SnPtS4 (P-3m1) by PBE+D3(BJ) -> hole mass (harmonic mean over directions) 1.325 m_e
OTaTe (Pmn21) by RPBE -> density of states within about 0.2 eV of the Fermi level 0.604 states/eV per atom
Ca3LaPb8 (P-4m2) by r2SCAN meta-GGA -> calculated band gap 0.00 eV
C15 TaV2 (Fd-3m), +2% uniaxial strain along [001], other dimensions held by r2SCAN+D3(BJ)+SOC -> density of states within about 0.2 eV of the Fermi level 1.332 states/eV per atom, energy relative to the unstrained cell 5.225 meV/atom, uniaxial stress, positive in tension 5.499 GPa
ordered Sc0.5Al0.25In0.25N (Fmmm) by GGA-PBEsol -> energy relative to the Pmm2 order 8.914 meV/atom
MoS6TiZr, freestanding sheet by PW91 -> density of states within about 0.2 eV of the Fermi level 0.463 states/eV per atom, spin polarisation near the Fermi level 44.41 %, largest spin moment on one atom 1.167 μB
Al6OZr10 (P-31m), (11-20) in-plane biaxial strain of -2.4% by PET-MAD-S 1.6 (machine-learned potential) -> energy relative to the unstrained cell 12.29 meV/atom, mean in-plane stress, positive in tension -4.231 GPa
NbP (I41md) by GGA-PBE -> bulk modulus 189 GPa [experiment: bulk modulus = 207 GPa (synchrotron XRD in a diamond anvil cell)]